| crystal | space group | case | method | remark | result | observed |
|---|---|---|---|---|---|---|
| Al2S3 (aluminum sulfide) | R-3c | V(Al)^0 center, 40-atom cell, S-rich | PBE+D3(BJ) | doubtful: it includes the strain energy of another functional's geometry | formation enthalpy 3.09 eV | - |
| WMoS3Se | P3m1 | - | PBE+D3(BJ) | - | lattice constant a 3.183 Å; length of lattice vector c 12.26 Å | - |
| theophrastite (H2NiO2) | - | - | HSE06 | - | maximum local spin moment 1.728 Bohr magnetons | ordered moment = 2 μB (beta, brucite type, powder, for Ni, neutron diffraction) |
| epsilon-TaN | P-62m | V(Ta)^0 center (3-fold site), 36-atom cell, Ta-rich | PBEsol | - | formation enthalpy 4.60 eV | - |